First-principles data

## GdYBr₆, freestanding sheet, -1% biaxial strain in its plane
DFT (PBE) results
electron affinity: 5.17 eV

## 2H-zinc sulfide, started as wurtzite
DFT-LDA results
calculated lowest direct bandgap: 2.453 eV
experiment: band gap = 3.91 eV (2H, 2 K, gap at Gamma)

## LuCoMnSi₂ (I4̄m2), on the lattice of PrCoMnSi2
LAK results
calculated band gap: 0.00 eV

## W₂SSeTe₂ (P3m1), -3% biaxial strain in the (0001) plane
GLLB-SC results
calculated band gap: 0.93 eV

## VNbSe4 (P-6m2), +0.8% biaxial strain in the (0001) plane
PBE+D3(BJ) results
εzz (z normal to the (0001) plane): -0.321 %

## AgInI₄ (P3̄m1)
PBE+D3(BJ) results
density of states N(E) averaged over approximately EF ± 0.4 eV: 0.769 states/eV per atom

## Mg2CdZnO4 (P3m1), +2% biaxial strain in the (11-20) plane, other dimensions held
DFT (PBEsol) results
lowest ω_opt(Γ) (< 0 if imaginary): 56.54 1/cm

## rock-salt germanium selenide
DFT-LDA results
unit-cell edge length a: 5.516 angstrom
crystal density: 6.001 g/cm^3
nearest-neighbor distance averaged over all atoms: 2.758 angstrom
experiment: a = 5.73 Å (high-temperature cubic B1); GeSe (orthorhombic, Pnma): density = 5.56 g/cm³

## ordered CdS₀.₅Se₀.₅ (R3m), R3m order with 38% unlike pairs
SevenNet-l3i5 (machine-learned potential) results
E − E(R3m order, 25% unlike pairs): -0.155 meV per atom

## RuNiSi₂ (P2₁), +1.6% uniaxial strain along [001]
MACE-MPA-0+D3(BJ) (machine-learned potential) results
strain energy: 2.010 meV per atom
uniaxial stress (+ tensile, − compressive): 3.375 GPa

## B20 osmium monosilicide, +1% biaxial strain in the (111) plane
GW (G₀W₀@PBE) results
calculated lowest direct bandgap: 0.894 eV
experiment: unstrained OsSi (cubic, P213): band gap = 0.34 eV

## HfSSe (P-3m1)
PBE+D3(BJ) results
lowest ω_opt(Γ) (< 0 if imaginary): 23.67 1/cm
one-third of the trace of the high-frequency dielectric tensor: 11.08
experiment: electronic permittivity = 9.8 (CdI2 type, in the basal plane, 298 K, infrared reflectance)

## MnFeNi₂ (P4mm)
MEAM (force field) results
volume per atom: 11.6 Å³/atom

## Zr₅Al₂C₃ (R3̄m), -1.5% uniaxial strain along [11-20]
r2SCAN meta-GGA results
length of lattice vector c: 51.96 angstrom
crystal density: 5.524 g/cm^3
nearest-neighbor distance averaged over all atoms: 2.431 angstrom
minimum first-shell distance around Zr: 2.245 angstrom
longest center-to-vertex distance in the Zr coordination polyhedron: 2.393 angstrom
mean transverse strain ε_trans: 0.299 %

## ordered Mg₀.₅Zn₀.₅O (P3m1), P3m1 order with 17% unlike pairs
DFT-LDA results
calculated band gap: 1.48 eV
experiment: Mg0.5Zn0.5O (alloy): band gap = 4.5 eV (film, metastable solid solution)

## LaYAlScO₆ (R3)
PW91 results
volume per atom: 14.2 Å³/atom

## Sn₃Sb₄ (I4̄3d), at 3 GPa
r2SCAN meta-GGA results
density of states N(E) averaged over approximately EF ± 0.4 eV: 0.542 states/eV per atom

## W₆RhPt (P4/mmm), -2% biaxial strain in the (001) plane
LAK results
density of states N(E) averaged over approximately EF ± 0.2 eV: 0.784 states/eV per atom

## CuPbSTe (R3m)
LDA (VWN) results
density of states N(E) averaged over approximately EF ± 0.2 eV: 0.616 states/eV per atom
mean Fermi speed: 6.018 10⁵ m/s

## Sr₃Mg₂Eu₂P₆ (Pbam)
PBE+U results
enthalpy of formation: -0.90 eV/atom

## Ba₂LaTi₃O₉ (P3̄m1)
revPBE results
density of states N(E) averaged over approximately EF ± 0.4 eV: 0.198 states/eV per atom

## HfS2 (P21/c)
DFT (PBE) results
structural energy difference relative to the P42/nmc form: -170.4 meV per atom

## SnGeBi₄Te₈ (C2/m), -1.5% biaxial strain in the (001) plane
DFT (PBE) results
longest center-to-vertex distance in the Te coordination polyhedron: 3.380 angstrom

## Mn₂FeCo (P4mm), +1.5% biaxial strain in the (110) plane
DFT (PBEsol) results
calculated band gap: 0.00 eV

## ordered InAs₀.₅Sb₀.₅ (P4̄m2), at 3 GPa
HSE06 hybrid DFT results
calculated band gap: 0.00 eV
experiment: InAs0.5Sb0.5 (alloy, zinc blende, F-43m): band gap = 0.11 eV (film, 5 K, magneto-infrared transmission)

## Au₉Ag₂CuIn₃ (P3m1), at 2 GPa
MACE-MPA-0 (machine-learned potential) results
volume per atom: 20.5 Å³/atom

## ordered Na₀.₇₅Li₀.₂₅Br (P4̄3m)
vdW-DF results
Voigt–Reuss–Hill shear modulus: 3.89 GPa
polycrystalline Young's modulus (Hill): 10.75 GPa
elastic stiffness coefficient c11: 17.59 GPa
elastic stiffness coefficient c12: 13.89 GPa
elastic stiffness coefficient c44: 6.36 GPa

## BaCaTi₂O₆ (Imm2)
DFT (PBEsol) results
lowest ω_opt(Γ) (< 0 if imaginary): -102.4 1/cm

## PbZn₄SeTe₄ (R3m)
DFT (PBEsol) results
average electron effective mass: 0.63 mₑ

## CdHgZnS₃ (P3m1), -1.2% biaxial strain in the (0001) plane
PBE0 results
calculated band gap: 2.02 eV

## B3SbN2As2 (P3m1)
GFN1-xTB (tight binding) results
remark: without LO-TO splitting
highest Γ-point phonon frequency: 930 1/cm

## NaLaMoO₅ (P4/nmm), at 3 GPa
DFT (PBEsol) results
volume per atom: 14.5 Å³/atom